Computed values

[PET-OMAD-S (machine-learned potential)] Ga₂BAl₃N₆ (P31m): cell volume per atom = 10 Å3/atom
[DFT-PBEsol] RuCo (Pm), biaxially strained by +0.75% in the (001) plane: cell volume per atom = 12 Å3/atom
[MACE-MPA-0 (machine-learned potential)] cobalt pentlandite (Co₉S₈), biaxially strained by -0.75% in the (110) plane: cell volume per atom = 14 Å3/atom; vs observed: unstrained Co9S8 (Fm-3m): volume = 14.39 Å³/atom (diffraction)
[SevenNet-l3i5+D3(BJ) (machine-learned potential)] CdZnSeTe (Pmm2): cell volume per atom = 28 Å3/atom
[SevenNet-0 (machine-learned potential)] wurtzite AlAs (P6₃mc), biaxially strained by +1.5% in the (0001) plane: cell volume per atom = 24 Å3/atom; vs observed: unstrained AlAs (F-43m): volume = 22.67 Å³/atom (diffraction)
[DFT-PBEsol] TaNb₅N₆ (Pmm2): cell volume per atom = 11 Å3/atom
[DFT-r2SCAN] In₃P₂As (Cm), ordered, space group Cm, 50% unlike pairs: cell volume per atom = 27 Å3/atom
[rev-vdW-DF2] Pt₃NiSe₄ (R3m): cell volume per atom = 19 Å3/atom
[DFT (LDA)] AlGaSe₃ (R32): cell volume per atom = 21 Å3/atom
[revTPSS] hexagonal Ni₂In: cell volume per atom = 13 Å3/atom; vs observed: volume = 13.56 Å³/atom (diffraction)
[DFT-PBEsol] LuRe₄Al₈ (I4/mmm), at 4 GPa: cell volume per atom = 16 Å3/atom
[DFT-r2SCAN] AuSn₂Bi₂ (C222): cell volume per atom = 28 Å3/atom
[DFT-PBEsol] KLaIrO4 (I4mm), +0.75% biaxial strain in the (110) plane: cell volume per atom = 14 Å3/atom
[DFT-r2SCAN] 10H-SiC (P3m1), at 10 GPa: cell volume per atom = 10 Å3/atom; vs observed: SiC (P3m1) at ambient pressure: volume = 10.34 Å³/atom (diffraction)
[GFN1-xTB (tight binding)] ordered W₀.₇₅Mo₀.₂₅Se₂ (Cmcm): cell volume per atom = 19 Å3/atom
[PBE+D3(BJ)] ordered AlTe₀.₅Se₀.₂₅S₀.₂₅ (P3m1): cell volume per atom = 27 Å3/atom
[DFT-PBEsol] ThMn₂Si₂ (I4/mmm) (remark: not the ground state): cell volume per atom = 16 Å3/atom; vs observed: volume = 16.70 Å³/atom (diffraction)
[DFT-PBE] InGaNAs (R3m): cell volume per atom = 20 Å3/atom
[r2SCAN+D4] ordered Zn₀.₅Cd₀.₅Se₀.₂₅Te₀.₇₅ (R3m): cell volume per atom = 30 Å3/atom
[MACE-MPA-0 (machine-learned potential)] CaMgOS (Pmmm): cell volume per atom = 18 Å3/atom
[DFT-PBE] B1 PbSe: cell volume per atom = 30 Å3/atom; vs observed: volume = 28.71 Å³/atom (diffraction)
[DFT-r2SCAN] C5Si (P3m1): cell volume per atom = 7 Å3/atom
[DFT-PBEsol] GeHfO₄ (Cmmm): cell volume per atom = 11 Å3/atom; vs observed: GeHfO4 (I41/a): volume = 10.34 Å³/atom (diffraction)
[PBE+D3(BJ)] HfTeSe (P3m1): cell volume per atom = 26 Å3/atom